Calculated properties

| Crystal | Space group | experiment | Method | Remark | Result |
|---|---|---|---|---|---|
| GdScSi2 | Pmmn | - | DFT-PBE | - | maximum on-site magnetic moment 7.08 μ_B; saturation magnetization 0.00 T; absolute spin polarisation at the Fermi level 0.0 %; energy of the lowest non-ferromagnetic order relative to the ferromagnetic state -3 meV per magnetic atom |
| VTc2Ge (vanadium technetium germanide) | Fm-3m | - | DFT (r2SCAN) | - | shear modulus of elasticity 112 GPa; Young modulus 295 GPa |
| La2NiTiO6 (lanthanum nickel titanium oxide) | R-3 | - | r²SCAN+U | - | E_form -3.24 eV atom⁻¹ |
| Rb10Li4Fe5O20 (rubidium lithium iron oxide) | Cmc21 | - | r²SCAN+U | - | V/N 16.8 Å^3/atom |
| KMnVO4 (potassium manganese vanadium oxide) | R-3 | - | r²SCAN+U | - | net magnetic moment μ 0.00 Bohr magnetons per atom |
| MoSi2-type Au2Al | - | - | DFT (r2SCAN) | - | V/N 16.4 Å^3/atom |
| Mg5Ni2Fe5O7 (magnesium nickel iron oxide) | P4/mmm | - | hybrid DFT (HSE06) | - | Heyd–Scuseria–Ernzerhof (HSE06) energy gap Eg 0.00 eV |
| Cs2PdBrF3 | Amm2 | - | hybrid DFT (HSE06) | - | computed electronic band gap 3.33 eV |
| Na2PbI4 (sodium lead iodide) | I4/mmm | - | hybrid DFT (HSE06) | - | computed smallest direct band-gap energy Eg,dir 2.44 eV |
| Se (selenium) | P-3m1 | - | r²SCAN+D3 | - | net magnetic moment μ 0.00 Bohr magnetons per atom |
| LuO(OH) (lutetium oxyhydroxide) | Pmn21 | - | r²SCAN+D4 | - | fully quasi-harmonic mean linear thermal expansivity at room temperature computed with r2SCAN 7.5 10⁻⁶/K; degree of cancellation of the positive CTE contribution by negative thermal expansion (NTE) modes at room temperature, calculated with r2SCAN 4 % |
| Mn2FeSb2 (manganese iron antimonide) | P3m1 | - | DFT (r2SCAN) | - | maximum on-site magnetic moment 3.94 μ_B; saturation magnetization 0.00 T; absolute spin polarisation at the Fermi level 0.0 %; energy of the lowest non-ferromagnetic order relative to the ferromagnetic state -30 meV per magnetic atom |
| OsSbTe | P21/c | density 10.96 g/cm³ (arsenopyrite type, 298 K, X-ray density) | r²SCAN+rVV10 | - | density 10.94 g/cm³; energy relative to competing phases -31 meV per atom; atomisation energy per atom 4.77 eV atom⁻¹ |
| double perovskite barium yttrium tantalate | Fm-3m | - | DFT (r2SCAN) | - | energy released on reacting with solid Si 0.70 eV per Si atom; weight gain in the first step of silicon uptake 8.1 % |
| NaFeO2 | C2221 | NaFeO2 (R-3m): saturation moment per atom 1.25 μB (in a saturating field, pulsed-field magnetization to 25 T); NaFeO2 (β, Pna21): ordered moment 4.2 μB (for Fe, 290 K) | r²SCAN+U | - | maximum on-site magnetic moment 3.67 μ_B; saturation magnetization 0.00 T; energy of the lowest non-ferromagnetic order relative to the ferromagnetic state -331 meV per magnetic atom |
| half-Heusler LiMgBi | F-43m | - | DFT (r2SCAN) | - | density 5.13 g/cm³; energy relative to competing phases -80 meV per atom; atomisation energy per atom 2.40 eV atom⁻¹ |
| NiPtO6H6 | R3 | - | a learned potential, which relaxed it where DFT didn't | - | MLFF-relaxed volume 7.53 Å^3/atom; MLIP formation energy of the MLIP-relaxed structure -1.035 eV atom⁻¹; energy above the convex hull after relaxation with a machine-learned potential alone -3 meV per atom |
| PtICl | P-1 | - | r²SCAN+rVV10 | - | net magnetic moment μ 0.00 Bohr magnetons per atom |
| TiO2 (titanium dioxide) | P6222 | TiO2 (P42/mnm): volume 10.39 Å³/atom (300 K, diffraction) | hybrid DFT (HSE06) | - | V/N 19.5 Å^3/atom |
| K3AgI4 (potassium silver iodide) | P-421c | - | r²SCAN+rVV10 | - | net magnetic moment μ 0.00 Bohr magnetons per atom |
| YMnFeO4 (yttrium manganese iron oxide) | R3m | - | r²SCAN+U | - | computed electronic band gap 1.21 eV |
| LiLaO2 (lithium lanthanum oxide) | P4/mmm | - | r²SCAN+rVV10 | - | E_form -2.95 eV atom⁻¹ |
| Ca-Er-Ni compound CaErNi4 | F-43m | - | DFT-PBE | 4f moments left out | net magnetic moment μ 0.00 Bohr magnetons per atom |
| Zr-Co-Sn compound Zr3Co4Sn | Im-3m | - | DFT (r2SCAN) | - | E_form -0.26 eV atom⁻¹ |